DFT results

| Compound | Symmetry | Case | Method | Remark | Result | experimental value |
|---|---|---|---|---|---|---|
| tetragonal Sr2PtZn7 | P-4m2 | - | DFT-r2SCAN | - | a 4.291 Å; cell length c 10.76 Å | - |
| monoclinic NaY2AgSe4 | P2/m | neutral V_Ag, supercell size: 32 atoms, reference: pure elements | DFT-HSE06 | doubtful: it includes the strain energy of another functional's geometry | energy of formation 1.29 eV | - |
| CaMg4Rh | Pmma | Ag substituting for Mg (6-fold site), 1 in 16 | DFT-PBEsol | - | electronic density of states near the Fermi level (within about 0.4 eV) 0.509 states/eV per atom | - |
| coesite (SiO2) | - | - | DFT-r2SCAN | - | a 7.148 Å; b-axis lattice constant 12.40 Å; cell length c 7.134 Å; conventional unit-cell parameter β 119.6 ° | a = 7.143, c = 12.36 Å (coesite, 296 K, monoclinic setting with gamma = 120 deg, X-ray diffraction, on the paper's own axes) |
| orthorhombic PtPd2Cu | Cmcm | (010)-oriented surface, slab thickness = 7.7 Å | DFT-r2SCAN | - | surface energy per unit area 1.76 J/m^2 | - |
| HfZr6C2N5 | Imm2 | - | HSEsol | - | electronic density of states near the Fermi level (within about 0.4 eV) 0.229 states/eV per atom | - |
| monoclinic Sc6Mn3AlGa2C3 | C2/m | - | DFT-r2SCAN | - | electronic density of states near the Fermi level (within about 0.4 eV) 0.369 states/eV per atom; ΔH_mix relative to Sc2MnGaC (P4/mmm) and Sc2MnAlC (P4/mmm) -0.592 meV per atom | - |
| tetragonal In2Ga3N5 | I-4m2 | - | DFT-r2SCAN | - | calculated widest band gap in the vicinity of the Fermi level 0.862 eV; calculated E_LUMO − E_HOMO 0.862 eV | In2Ga3N5 (alloy, P63mc): band gap = 2.05 eV (film, optical transmission) |